CaH4CdO4, neutral hydrogen vacancy (VH) (site 1 of 2) in a sheet, calculated in a cell of 20 atoms; RPBE; net spin moment of the cell: 1 μB; largest spin moment on one atom: 0.846 μB
Ga4Se3S [Cm, monoclinic], isolated sheet, 2 layers thick; LDA (remark: doubtful); electron affinity: 3.89 eV
NiAg(11-20) surface [P-6m2, hexagonal], slab thickness = 8.1 Å; r²SCAN; work function: 4.17 eV
O1-nickel(IV) oxide; LDA; volume: 9.1 Å³ per atom
HfSnSe4 [P2/m, monoclinic]; LDA; density of states within about 0.2 eV of the Fermi level: 0.250 states/eV per atom
RuRh3 [Pm-3m, cubic]; PET-OMAD-S (machine-learned potential); formation energy: 0.05 eV per atom
HfTiSe2Te2 [P3m1], Sb substituting for Te (next to 3 Ti), 1 in 8; MACE-MPA-0 (machine-learned potential) (remark: doubtful: it includes the strain energy of another functional's geometry); substitution energy: 1.14 eV
WC [Cmcm]; PET-OMAD-S (machine-learned potential); volume: 11.2 Å³ per atom; vs experimental value: WC (P-6m2): volume 10.38 Å³/atom (300 K, diffraction)
AlBN2 [Cm], neutral O interstitial, 32-atom cell, from the pure elements; MS2 (remark: doubtful: it includes the strain energy of another functional's geometry); formation energy: -0.31 eV
HfMoN2 [P-6m2]; GGA-PBE; lattice constant a: 3.005 Å; lattice constant c: 5.582 Å
In2AlP2As [P3m1], Si substituting for As, 1 in 4; LDA (remark: doubtful); net spin moment of the cell: 0.000 μB; largest spin moment on one atom: 0.000 μB
MgSnZn4O6 [Cm, monoclinic]; SevenNet-l3i5 (machine-learned potential); volume: 13.4 Å³ per atom
CsK3Cl4 [Im-3m]; GGA-PBE; formation energy: -1.89 eV per atom
Cu2InAlO4 [R-3m, rhombohedral]; GGA-PBEsol; lattice constant a: 3.069 Å; lattice constant c: 34.61 Å
PbNiI4 [C2/m, monoclinic]; LDA; volume: 33.0 Å³ per atom
WRuO4 [Cmmm], (010) surface, 3.4 Å film; PW91; surface energy: 0.81 J/m²